Calculated properties

BFe (Pnma) | DFT (PBE) | magnetic moment per atom 0.60 μB per atom; vs measured: saturation moment per atom 0.55 μB (beta-BFe type, 4 K, magnetometry)
MnNiF4 (Cmmm) | r2SCAN meta-GGA | magnetic moment per atom 0.50 μB per atom
ordered Sr0.5Ca0.5RuO3 (P4/mmm) | r2SCAN meta-GGA (remark: doubtful) | magnetic moment per atom 0.41 μB per atom
inverse Heusler AlCoMn2, constrained to the Mn2CoSi lattice | r²SCAN+rVV10 | magnetic moment per atom 1.93 μB per atom; vs measured: unstrained AlCoMn2 (F-43m): saturation moment per atom 0.515 μB (polycrystal, 5 K, SQUID VSM magnetisation)
F2LiMn2N2 (Cm), (001) plane strained biaxially by +0.5% | PBE+U (remark: not the ground state) | magnetic moment per atom 1.00 μB per atom
CoMgO7V2 (C2) | PBE+U | magnetic moment per atom 0.00 μB per atom
CrInO3 (Pna21), (100) plane strained biaxially by +2.4% | PW91 | magnetic moment per atom 0.60 μB per atom
CoGeW (P-62m), FM | DFT (PBEsol) | magnetic moment per atom 0.31 μB per atom
MnO6Sr2Ti (P4/mmm) | DFT (PBEsol) (remark: not the ground state) | magnetic moment per atom 0.30 μB per atom
MoO4Se (P2/m), P = 7.5 GPa | MS2 | magnetic moment per atom 0.00 μB per atom
F2GeNi2O4 (Pnma) | r2SCAN meta-GGA | magnetic moment per atom 0.22 μB per atom
Li2MnO8V3 (P63mc), shear strain of +3% between the [1-100] and [0001] directions | SCAN | magnetic moment per atom 0.57 μB per atom
Fe2NiPt (P2/m) | optB88-vdW | magnetic moment per atom 1.58 μB per atom
K3MnO7Sn2 (C2/c) | PBE+U | magnetic moment per atom 0.00 μB per atom
Cr2LaO6Y (R3) | DFT (PBEsol) | magnetic moment per atom 0.00 μB per atom
Fe3PdPt (P4mm), constrained to the Fe3PtNi lattice | DFT (PBEsol) | magnetic moment per atom 1.65 μB per atom
3C-BaO3Ru | DFT (PBEsol) | magnetic moment per atom 0.22 μB per atom; vs measured: saturation moment per atom 0.16 μB (3C cubic perovskite)
CoTa (P-6m2) | r2SCAN meta-GGA (remark: doubtful) | magnetic moment per atom 0.66 μB per atom
CdLi2O7V2 (I4/mmm) | r2SCAN meta-GGA | magnetic moment per atom 0.00 μB per atom
Ag2VAlO4 (Imma) | PBE+U | magnetic moment per atom 0.00 μB per atom
AlCoCu2 (P-3m1), +1.5% axial strain along [0001] at fixed cross-section | DFT (PBE) | magnetic moment per atom 0.00 μB per atom
VMoSe2Te2 (P3m1), on the lattice of WMoSe2Te2 | vdW-DF-cx | magnetic moment per atom 0.14 μB per atom
CaFeLa2O6 (R-3), +1% axial strain along [0001] at fixed cross-section | PBE+U | magnetic moment per atom 0.40 μB per atom
FeO3Zr (R3c) | HSE06 hybrid DFT | magnetic moment per atom 0.00 μB per atom